Calculations on Ruddlesden-Popper Ba2ZrO4 (ε_biax = -1.5% in the (001) plane) with PBEsol yield an energy difference ΔE with respect to the unstrained lattice of 5.899 meV/atom and an average in-plane stress (tensile positive) of -3.919 GPa.
Calculations on orthorhombic Cs3RbAuBr3 in Amm2, no. 38 with PBEsol yield a polycrystalline shear modulus in the Voigt-Reuss-Hill approximation of 5.61 GPa, a Hill-averaged Young's modulus of 14.57 GPa, a frequency of the highest optical mode at Γ in the computed cell of 84.89 cm-1, a mixing enthalpy with respect to Cmmm Cs4AuBr3 and Cmmm Rb4AuBr3 of 3.436 meV/atom, a polycrystalline Poisson's ratio ν (Hill average) of 0.300 and a longitudinal sound velocity vl (polycrystalline) of 2.144 km/s.
With HSE06+D3(BJ), we obtain for Hf2ZrS2Se4 in C2/m (-1% biaxial strain in the (001) plane) a calculated direct gap Eg,dir of 1.118 eV, an energy difference ΔE with respect to the unstrained lattice of 1.334 meV/atom and an average in-plane stress (tensile positive) of -0.953 GPa.
With SCAN, we obtain for CsRbAu2Cl2F4 in Cm (remark: doubtful: it includes the strain energy of another functional's geometry) a mixing enthalpy with respect to C2/m CsAuClF2 and C2/m RbAuClF2 of 2.238 meV/atom.
Calculations on AlCoRhNi in Pmmm with rVV10 yield a cell volume per atom of 12.6 Å³/atom.
Calculations on Cu2ScGaSe4 in I-42m with PBEsol yield an incompressibility of 69 GPa.
Calculations on tetragonal Ti2CuPd5 in I4/mmm, no. 139 (ε_biax = -1.2% in the (001) plane) with EAM (force field) (remark: without LO-TO splitting) yield a highest-frequency Γ mode without LO–TO splitting of 272 cm-1.
With r2SCAN, we obtain for hexagonal BaSr3O4 in P63/mmc, no. 194 a crystal density of 5.361 g/cm^3, a ⟨dNN⟩ of 2.621 Å, a unit-cell edge length a of 7.241 Å, a c-axis lattice parameter of 6.333 Å, an avg. distance from Ba to its 6 NNs of 2.622 Å and an avg. distance from Sr to its 6 NNs of 2.622 Å.
Calculations on tetragonal MgZn3O4 in P-4m2, no. 115 with LDA yield a calculated direct gap Eg,dir of 1.264 eV. Experimentally, Mg0.25Zn0.75O (alloy, wurtzite, P63mc) has a band gap of 3.8 eV (film, 300 K, optical absorption).
Calculations on tetragonal CoPt8 in I4/mmm, no. 139 with WC yield an average DOS within approximately ±0.2 eV of the Fermi level of 1.397 states/eV per atom, a spin polarization ratio near the Fermi energy of -32.90 % and a largest atomic spin magnetic moment of 2.130 μB.
With LDA, we obtain for tetragonal TiAlN2 in P4/mmm, no. 123 an incompressibility of 289 GPa.
With HSE06, we obtain for orthorhombic Ti2PtAl3 in Cmmm, no. 65 an incompressibility of 147 GPa.
With r2SCAN, we obtain for MgCu2SiSe4 in I-42m a cell volume per atom of 21.9 Å³/atom. Measurements on MgCu2SiSe4 (Pmn21) find a volume of 21.98 Å³/atom (293 K, diffraction).
With HSEsol, we obtain for TiCoSi in P63mc a cell volume per atom of 12.6 Å³/atom.
Calculations on Hf2SSe3 in Pm with rVV10 yield an electron band mass of 0.48 m_e.
With PBEsol, we obtain for rhombohedral MgHg3S3Se in R3m, no. 160 an incompressibility of 56 GPa.